Lattice constant a: theory against experiment

ScPtSn (P-62m)
- calculated, DFT (r2SCAN): 7.403 Å
- measured: 7.41 Å (Fe2P type)

YAsO4 (I41/amd)
- calculated, DFT (PBEsol): 5.167 Å
- measured: 6.89 Å (diffraction)

ZnSc2S4 (Fd-3m)
- calculated, hybrid DFT (HSE06): 10.51 Å
- calculated, r2SCAN+D3: 10.44 Å
- calculated, vdW-DF3-opt2: 10.45 Å
- calculated, BEEF-vdW: 10.58 Å
- calculated, SCAN: 10.47 Å
- calculated, DFT (r2SCAN): 10.49 Å
- calculated, DFT (PBEsol): 10.39 Å
- calculated, DFT (PBE): 10.54 Å
- measured: 10.483 Å (spinel)

Zr9Ni2P4 (P4/mbm)
- calculated, DFT (PBE): 12.07 Å
- measured: 12.086 Å (296 K, diffraction)

MnO (R-3m)
- calculated, DFT (r2SCAN): 3.152 Å
- calculated, DFT (PBEsol): 3.146 Å
- calculated, DFT (PBE): 3.183 Å
- measured: 4.45 Å (NaCl type, rhombohedrally distorted)

full-Heusler Ni2NbSn
- calculated, DFT (r2SCAN): 6.149 Å
- calculated, RPBE: 6.246 Å
- calculated, AM05: 6.111 Å
- calculated, PBE0: 6.131 Å
- calculated, DFT (PBEsol): 6.118 Å
- calculated, vdW-DF-cx: 6.13 Å
- calculated, hybrid DFT (HSE06): 6.132 Å
- calculated, rev-vdW-DF2: 6.163 Å
- measured: 6.162 Å (AlCu2Mn type, powder)
- measured: 6.157 Å (experimental value quoted from Waki et al.)
- measured: 6.156 Å (diffraction)

TbZrSb (I4/mmm)
- calculated, DFT (PBEsol): 4.227 Å
- measured: 4.251 Å (powder X-ray diffraction)

Hf3Sb (I-4)
- calculated, DFT (r2SCAN): 11.2 Å
- measured: 11.19 Å (Fe3P type, X-ray powder diffraction)